DFT results

| crystal | space group | system | experimental value | functional | remark | bulk modulus [GPa] |
|---|---|---|---|---|---|---|
| W$_{3}$Al | Pm$\bar{3}$n, no. 223 | - | - | PET-OMAD-S (machine-learned potential) | - | 247 |
| ScSbSeTe2 | Cm | - | - | PET-OMat-S (machine-learned potential) | - | 21 |
| NaLiAl$_{2}$O$_{4}$ | C222$_{1}$, no. 20 | - | - | DFT-PBEsol | - | 85 |
| Cd2Zn2SSe3 | Pm | - | - | Stillinger-Weber (force field) | - | 65 |
| Ti$_{3}$WSi$_{4}$ | Pmmm, no. 47 | - | - | MACE-MPA-0 (machine-learned potential) | - | 172 |
| MgSn$_{5}$O$_{6}$ | P4mm, no. 99 | - | - | SevenNet-0+D3(BJ) (machine-learned potential) | - | 25 |
| frankdicksonite (barium fluoride) | - | - | bulk modulus = 56.26 GPa (fluorite, 298 K, isothermal, converted from adiabatic, pulse superposition) | WC | - | 61 |
| PtPdNi$_{2}$Ge$_{4}$ | Pm, no. 6 | - | - | PET-OMat-S (machine-learned potential) | - | 129 |
| Ni$_{2}$CuSn | Fm$\bar{3}$m, no. 225 | - | - | MACE-MPA-0 (machine-learned potential) | - | 153 |
| fcc ruthenium metal | - | - | Ru (P63/mmc): bulk modulus = 320.8 GPa (300 K) | DFT (r2SCAN) | - | 333 |
| ordered In$_{0.6}$Al$_{0.4}$P | R3m, no. 160 | - | - | GFN1-xTB (tight binding) | - | 68 |
| In$_{3}$PAs$_{2}$ | I$\bar{4}$m2, no. 119 | - | - | DFT (LDA) | - | 63 |
| Mg$_{2}$SbBr | R3m, no. 160 | - | - | SevenNet-0+D3(BJ) (machine-learned potential) | doubtful: it relaxed to a cell whose proportions differ from the given one's by over 8% | 29 |
| YIn$_{3}$N$_{4}$ | Pm$\bar{3}$m, no. 221 | - | - | DFT (r2SCAN) | - | 175 |
| CsSnClI$_{2}$ | Pmmm, no. 47 | - | - | PET-OMat-S (machine-learned potential) | - | 15 |
| 1T-PtSe2 | P-3m1 | - | - | PBE+D3(BJ) | - | 72 |
| Th2BiN2 | I4/mmm | - | - | DFT-PBEsol | - | 75 |
| NaHgSb | P6$_{3}$/mmc, no. 194 | - | - | DFT-PBE | - | 23 |
| wurtzite CdTe | P63mc | - | CdTe (cubic, F-43m): bulk modulus = 42.4 GPa (298 K) | DFT-PBEsol | - | 44 |
| InGaTe2 | P63mc | - | - | PBE+D3(BJ) | - | 24 |
| ordered Ga$_{0.5}$Al$_{0.5}$P | P3m1, no. 156 | in the GaAlAs$_{2}$ lattice | - | DFT-PBE | - | 42 |
| NbP (niobium phosphide) | P6$_{3}$/mmc, no. 194 | - | NbP (I41md): bulk modulus = 207 GPa (synchrotron XRD in a diamond anvil cell) | DFT-PBEsol | - | 147 |
| In2SeS | P-6m2 | - | - | PBE+D3 | - | 30 |
| Ga$_{4}$Al$_{2}$P$_{3}$As$_{3}$ | P$\bar{4}$m2, no. 115 | - | - | SevenNet-0 (machine-learned potential) | - | 72 |
| SnPbSi | Cm, no. 8 | - | - | PET-OMAD-S (machine-learned potential) | - | 44 |
| Hf2Ti2CN3 | Pmm2 | - | - | MACE-MPA-0 (machine-learned potential) | - | 274 |
| ordered Cd$_{0.25}$Zn$_{0.75}$S | P3m1, no. 156 | - | - | Stillinger-Weber (force field) | - | 81 |
| MgSnN$_{2}$ (magnesium tin nitride) | R3m, no. 160 | - | - | PBE+D3(BJ) | - | 114 |
| TiGeO$_{4}$ | Cmmm, no. 65 | in the SnGeO$_{4}$ lattice | - | DFT-PBEsol | - | 158 |
| Y$_{4}$PTe$_{3}$ | Pm$\bar{3}$m, no. 221 | - | - | DFT-PBE | - | 67 |
| CaClMoSe2 | I-4m2 | - | - | PET-OMat-S (machine-learned potential) | - | 40 |
| half-Heusler ZrPdSn | - | - | - | DFT (r2SCAN) | doubtful: the cell isn't fully relaxed | 130 |